| compound | symmetry | case | method | remark | result | lab value |
|---|---|---|---|---|---|---|
| cubic Cs2HgSe | Pm-3m | - | PBEsol | - | calculated Eg 0.3 eV | - |
| B2PN | - | sheet, -3% biaxial strain in its plane | HSE03 | - | calculated Eg 2.2 eV | - |
| orthorhombic Pb2SiC | Pmm2 | - | rev-vdW-DF2 | - | distance from Pb to its farthest first-shell neighbor 3.172 Å | - |
| orthorhombic Ca2CoV2O8 | Cmce | - | PBE+U | - | ΔHf -2.6 eV/atom | - |
| monoclinic SiC | C2/m | - | PBEsol | - | average volume per atom 11 Å^3/atom | SiC (R3m): volume 10.35 Å³/atom (diffraction) |
| tetragonal HfZrSi2O8 | I-4m2 | at 20 GPa | PBEsol | - | average volume per atom 10 Å^3/atom | - |
| orthorhombic ScTaO4 | Cmc2_1 | +2.4% uniaxial strain along [100], other dimensions held | MACE-MPA-0+D3(BJ) (machine-learned potential) | - | E(ε) − E(0) 5.894 meV per atom; stress along the uniaxial loading direction (positive for tension) 6.061 GPa | - |
| Pr2CN2O2 | P-3m1 | - | PBEsol | - | density of states N(E) averaged over approximately EF ± 0.2 eV 1.701 states/eV per atom; degree of spin polarisation around EF 100 %; largest single-site spin moment (m_max) 1.873 Bohr magnetons | - |
| Hf2S3Se | P3m1 | - | PBE | doubtful: it includes the strain energy of another functional's geometry | ΔHf -1.6 eV/atom | - |
| tetragonal AuInO2 | P4mm | - | LDA | - | density of states N(E) averaged over approximately EF ± 0.2 eV 0.496 states/eV per atom; mean carrier speed at the Fermi energy 4.974 10⁵ m/s | - |
| K2Sr8Si3S5 | Fmm2 | - | PBE | doubtful: the average over energy may be far from the value at the Fermi level itself, and can even change the other way | density of states N(E) averaged over approximately EF ± 0.4 eV 0.472 states/eV per atom | - |
| hexagonal Co6TaGeSi | P-6 | spins alternating (0001) planes | PBEsol | - | density 10.28 g/cm³; mean nearest-neighbour distance 2.379 Å | - |